Simulation summary

ScHf4N4 in I4/m, (001) surface, 4.5 Å film / r²SCAN / E_surf 1.68 J/m^2
tetragonal MoPt6Pd in P4/mmm, no. 123 / r²SCAN / lattice parameter a 3.930 Å / lattice parameter c 7.857 Å
monoclinic CuB2C8N8 in C2/m, no. 12, freestanding sheet, 2 ML / HSEsol / computed E_gap 4.56 eV
LaZrTe3 in C2/m, (001) surface, 9.4 Å film / N12 / mean density of states in a window of roughly ±0.2 eV centred on EF 0.647 states/eV per atom
monoclinic ordered Mg0.5Cd0.25Hg0.25Se0.25Te0.75 in Pm, no. 6 / GGA-PBEsol / compression modulus 41 GPa
tetragonal CrRh6Ga in P4/mmm, no. 123, neutral gallium monovacancy, 32-atom supercell, referenced to the pure elements / GGA-PBEsol / ΔEf 3.63 eV
FeTa2O6 in C2/m, (010) surface, 3.8 Å film / GGA-PBEsol / net spin moment 0.44 Bohr magnetons per atom
hexagonal La6RhSn2 (10-10) in P-62m, no. 189, film thickness 22.0 Å / BLYP / mean density of states in a window of roughly ±0.2 eV centred on EF 1.150 states/eV per atom
orthorhombic Nb3W13 in Amm2, no. 38 / MACE-MPA-0 (machine-learned potential) / volume 16.4 Å³/atom
tetragonal PtCuGa4 in P4/mmm, no. 123 / WC / computed E_gap 0.00 eV
monoclinic Cs4PtO4 (010) in C2/m, no. 12, film thickness 6.6 Å / HSE / computed minimum direct energy gap 1.218 eV
ordered BiSbS1.5Te1.5, neutral bismuth-on-tellurium antisite (next to 2 Bi and 1 Sb) in a sheet, 20-atom host supercell / LAK (remark: doubtful: the moment doesn't fit the electron count, so bands are partly filled on this k-mesh) / computed largest Eg near the Fermi energy 0.757 eV / computed energy of the lowest unoccupied state relative to the highest occupied state 0.000 eV
ZrSe2 in R-3m, sheet, 1 layer / HSE06+D3 / computed minimum direct energy gap 1.906 eV / orientationally averaged effective hole mass (harmonic average) 0.194 m₀; vs lab value: bulk ZrSe2 (P-3m1): smallest direct gap 1.61 eV
cubic MoRh7 in Fm-3m, no. 225, neutral carbon in an interstitial position, 32-atom host supercell / r²SCAN / mean density of states in a window of roughly ±0.4 eV centred on EF 1.098 states/eV per atom
tetragonal Sr4YTe5 in I4/m, no. 87 / PET-OMAD-S (machine-learned potential) / frequency of the lowest Γ-point optical mode (negative values denote imaginary frequencies) 54.82 cm-1
Ca2N, (11-20)-oriented film, ca. 7 Å thick / GGA-PBEsol / lattice parameter a 6.178 Å / b-axis lattice constant 6.669 Å / average nearest-neighbor distance 2.219 Å / thickness excluding van der Waals radii 5.361 Å